DFT results

La₂RbC₆O₆N₆Cl [P6₃/m, hexagonal]; r2SCAN+rVV10; volume: 13.0 Å³/atom
Y₄As₂Se₃ [Immm, orthorhombic]; r2SCAN+rVV10; volume: 26.8 Å³/atom
Co-Pt-Be compound CoPt₄Be₃ [P4/mmm, tetragonal]; DFT-r2SCAN; volume: 11.9 Å³/atom
ZrTi3C2 [P-3m1]; DFT-r2SCAN; volume: 14.4 Å³/atom
RbLiFe₂O₄ (rubidium lithium iron oxide) [I4/mmm, tetragonal]; r2SCAN+U; volume: 14.8 Å³/atom
ZrTi3Mn8 [P3m1]; DFT-r2SCAN; volume: 14.8 Å³/atom
Mn-Ni-Pt compound Mn₄NiPt₃ [I4/mmm, tetragonal]; DFT-r2SCAN; volume: 14.1 Å³/atom
CuNi₂CrO₆ (copper nickel chromium oxide) [P1, triclinic]; r2SCAN+U; volume: 10.7 Å³/atom
copper(II) molybdate (CuMoO₄) [Cmcm, orthorhombic]; r2SCAN+U+rVV10; volume: 12.5 Å³/atom; vs lab value: CuMoO4 (P-1): volume 12.68 Å³/atom (diffraction)
CoNbF6 [Pc]; r2SCAN+U; volume: 14.3 Å³/atom
FeGa2Al [Cmmm]; DFT-r2SCAN; volume: 15.4 Å³/atom
Sr₂AlRuO₆ (strontium aluminum ruthenium oxide) [Fm3̄m, cubic]; DFT-r2SCAN; volume: 11.4 Å³/atom
HfCrAs (hafnium chromium arsenide) [Pnma, orthorhombic]; DFT-PBEsol; volume: 15.4 Å³/atom
CaMgTe2 [R-3m]; r2SCAN+rVV10; volume: 28.9 Å³/atom
strontia (SrO) [I4̄3d, cubic]; DFT-r2SCAN; volume: 20.8 Å³/atom; vs lab value: SrO (Fm-3m): volume 17.19 Å³/atom (298 K, diffraction)
AuGaSiO5 [Cm]; DFT-r2SCAN; volume: 15.2 Å³/atom
Cu₂Ni₃S₄ (copper nickel sulfide) [C2, monoclinic]; r2SCAN+rVV10; volume: 15.0 Å³/atom
Sr₃CoNbN₄ (strontium cobalt niobium nitride) [P4̄2m, tetragonal]; DFT-r2SCAN; volume: 18.9 Å³/atom
ScAg₂SbO₅ [C2, monoclinic]; r2SCAN+rVV10; volume: 13.5 Å³/atom
Mn₃B (manganese boride) [P2₁/m, monoclinic]; DFT-r2SCAN; volume: 11.6 Å³/atom
manganese(II) sulfide (MnS) [P6₃/mmc, hexagonal]; r2SCAN+rVV10; volume: 16.8 Å³/atom; vs lab value: MnS (F-43m): volume 21.95 Å³/atom (diffraction)
Sr-Ni-Pd compound Sr₇Ni₂Pd₁₅ [P3̄m1, trigonal]; DFT-PBEsol; volume: 18.8 Å³/atom
V-Cu-Zn compound VCu₂Zn [P4/mmm, tetragonal]; DFT-r2SCAN; volume: 12.6 Å³/atom
Al12W5O33 [R-3c]; DFT-r2SCAN; volume: 9.2 Å³/atom